DFT results

Task: estimate the PET-OMat-S (machine-learned potential) result for CaCoNiAs2 (I-4m2).
Answer: volume 16.6 Å³/atom

Task: estimate the AM05 result for MgZnSe2 (P63mc) (remark: without LO-TO splitting).
Answer: highest zone-center phonon 324 cm-1

Task: estimate the LDA result for a neutral Al antisite on the B site (4-fold site) in GaAlB2N4 (P3m1) (relative to the pure elements, supercell of 32 atoms) (remark: doubtful).
Answer: formation energy -0.88 eV

Task: estimate the GGA-PBEsol result for a neutral Br vacancy in PbFCl-type CaFBr (24-atom supercell).
Answer: mean outward shift of the defect site's first shell of neighbours -0.002 Å and largest shift of a host atom 0.011 Å

Q: What does GGA-PBEsol give for the (1 0 1) TaSi2 surface (I4/mmm) (d_slab = 9.1 Å) (remark: doubtful: it includes the strain energy of another functional's geometry)?
A: The surface energy is 2.34 J/m2.

Experimentally, undoped GeS (orthorhombic layered alpha-GeS, Pnma) has a band gap of 1.69 eV (0 K, optical absorption).
Q: What does GGA-PBEsol give for As substituting for S in α-GeS (Pnma) (1 in 16)?
A: The calculated widest gap near the Fermi level is 0.595 eV and the calculated gap between filled and empty levels is 0.000 eV.

Task: estimate the HSE06@PBE result for the (11-20) surface of MgCdS2 (R3m) (4.1 Å film).
Answer: calculated band gap 3.78 eV

Q: What does GGA-PBEsol give for the (0001) FeCo2 surface (P-3m1) (d_slab = 18.2 Å)?
A: The magnetic moment is 1.91 μB/atom.

Task: estimate the GGA-PBEsol result for the (0 1 0) ZrGeO4 surface (Cmmm) (d_slab = 16.9 Å).
Answer: calculated band gap 0.92 eV

Task: estimate the GGA-PBE result for TiGe3O8 (Imm2) (remark: doubtful: it includes the strain energy of another functional's geometry).
Answer: formation energy -1.74 eV/atom

Task: estimate the MS2 result for SrFe2As2 (I4/mmm) (remark: doubtful).
Answer: density of states within about 0.4 eV of the Fermi level 0.617 states/eV per atom

Q: What does GGA-PBE give for a Sr-on-La substitution in LaPd2Ge2 (I4/mmm) (1 of 5 replaced)?
A: The density of states within about 0.4 eV of the Fermi level is 0.603 states/eV per atom.

Task: estimate the GGA-PBE result for the (1 1 0) rock-salt SnSe surface (Fm-3m) (d_slab = 10.6 Å) (remark: doubtful: it includes the strain energy of another functional's geometry).
Answer: surface energy 0.44 J/m2

Q: What does GGA-PBE give for the (1 1 0) alpha-Fe surface (d_slab = 13.8 Å)?
A: The density of states within about 0.2 eV of the Fermi level is 1.047 states/eV per atom, the spin polarisation near the Fermi level is 23.34 % and the largest spin moment on one atom is 2.488 μB.

Q: What does GGA-PBEsol give for S substituting for N in rock-salt TiN (Fm-3m) (1 in 16)?
A: The lattice constant a is 4.256 Å, the mean distance from the doped site to its 6 nearest neighbours is 2.309 Å and the change in volume per atom is 3.727 %.

Task: estimate the GGA-PBEsol result for Sc4InN5 (I4/m).
Answer: volume 11.4 Å³/atom